Simulation summary

* orthorhombic MoO8V2 in Cmm2, #35, (010)-plane biaxial strain: +2%: GW (G₀W₀@r²SCAN) calculated min. direct gap 2.567 eV
* tetragonal Ag4Ba3CaF4Se2Te2 in I4mm, #107, (001)-plane biaxial strain: +1.6%: GGA-PBEsol cell volume per atom 22.2 Å³/atom
* cubic cesium lead tribromide: GGA-PBEsol cell volume per atom 40.4 Å³/atom; vs experimental value: volume = 40.45 Å³/atom (diffraction)
* beta-polonium: PET-MAD-S 1.6 (machine-learned potential) cell volume per atom 36.8 Å³/atom; vs experimental value: volume = 36.61 Å³/atom (diffraction)
* orthorhombic GeNi3Pd2Si3 in Amm2, #38, strained +1.2% in shear between [010] and [100]: r²SCAN avg. NN distance r_NN 2.382 Å, shortest Ge–X distance (X in the first shell) 2.558 Å, distance from Ge to its farthest first-shell neighbor 2.801 Å
* monoclinic Pd2S3Se in P21, #4, -2.4% equibiaxial strain in (001), other strain components zero: M06-SX calculated E_gap 1.36 eV
* orthorhombic FeNi3 in Pmmn, #59, (001)-plane biaxial strain: -2%: GGA-PBEsol cell parameter a 3.917 Å, unit-cell parameter b 4.840 Å, unit cell dimension c 4.364 Å, ρ_calc 9.309 g/cm³, avg. NN distance r_NN 2.411 Å, shortest Ni–X distance (X in the first shell) 2.405 Å
* cubic AuLaO3 in Pm-3m, #221: SevenNet-l3i5 (machine-learned potential) Hill shear modulus 42.03 GPa, isotropic Young's modulus in the Voigt–Reuss–Hill (VRH) scheme 118.3 GPa, elastic modulus C11 368.9 GPa, elastic modulus C12 134.3 GPa, elastic modulus C44 17.56 GPa, ν_VRH 0.407
* cubic silver orthophosphate: BEEF-vdW lowest photon energy hν with α ≥ 10 μm⁻¹ 3.656 eV, reflectance at 589 nm 13.75 %, n(589 nm) 2.165, Im(ñ) at 589 nm 0.153, n(193 nm) 1.653, Im(ñ) at 193 nm 1.046; vs experimental value: refractive index = 1.975 (cubic H2_1, at 589 nm)
* orthorhombic Nb3Ta2W3 in Immm, #71: HSE calculated E_gap 0.00 eV
* Ti3VO8 in Pm: MS1 calculated E_gap 1.06 eV
* tetragonal NbO5Sb in P4/nmm, #129: r²SCAN ρ_calc 4.928 g/cm³, avg. NN distance r_NN 1.847 Å, cell parameter a 7.045 Å, unit cell dimension c 4.001 Å, mean Sb-site bond distance (CN = 4) 1.867 Å